Computed values

Task: estimate the r²SCAN result for LaPd₂P₂ (I4/mmm).
Answer: ΔHf -1.09 eV/atom

Task: estimate the HSE result for calcite-type GaBO3 (R-3c).
Answer: ΔHf -2.23 eV/atom

Q: What does r²SCAN+U give for Li₃Ni₅FeO₉ (C2/m)?
A: The ΔHf is -1.49 eV/atom.

Q: What does r²SCAN give for BeSi3P2 (I-4m2)?
A: The ΔHf is -0.26 eV/atom.

Task: estimate the r²SCAN+U result for O4-type lithium cobalt dioxide.
Answer: ΔHf -1.66 eV/atom
As measured, LiCoO2 (R-3m) has a formation enthalpy of -679.6 kJ/mol (powder, 300 K).

Q: What does r²SCAN give for KLuZn₂Ge₂ (P-3m1)?
A: The ΔHf is -0.43 eV/atom.

Q: What does r²SCAN+U give for KNiO₂ (I-42d)?
A: The ΔHf is -1.20 eV/atom.

Task: estimate the rev-vdW-DF2 result for diantimony triselenide (Sb₂Se₃) (R3m).
Answer: ΔHf -0.23 eV/atom
In the lab, Sb2Se3 (Pnma) shows a formation enthalpy of -127.9 kJ/mol (powder, 298.15 K, direct-synthesis block calorimetry).

Q: What does r²SCAN+rVV10 give for Na₂SiTe₄ (P-1)?
A: The ΔHf is -0.52 eV/atom.

Q: What does r²SCAN+D4 give for Cu₃AuI₄ (P-43m)?
A: The ΔHf is -0.09 eV/atom.

Task: estimate the GGA-PBEsol result for Ba₄Pd₃Si₅ (R3).
Answer: ΔHf -0.68 eV/atom

Task: estimate the r²SCAN+rVV10 result for Ba₂ZnTeO₆ (Fm-3m).
Answer: ΔHf -2.29 eV/atom

Task: estimate the r²SCAN+rVV10 result for CaLaN (R3m).
Answer: ΔHf -0.97 eV/atom

Task: estimate the r²SCAN result for Rb₂LiGaF₆ (R-3m).
Answer: ΔHf -3.10 eV/atom

Task: estimate the r²SCAN result for ThTiO₄ (I4₁/amd).
Answer: ΔHf -3.73 eV/atom

Q: What does HSE give for β-tellurium(IV) oxide?
A: The ΔHf is -0.94 eV/atom.
Experimentally, it has a formation enthalpy of -323 kJ/mol (orthorhombic).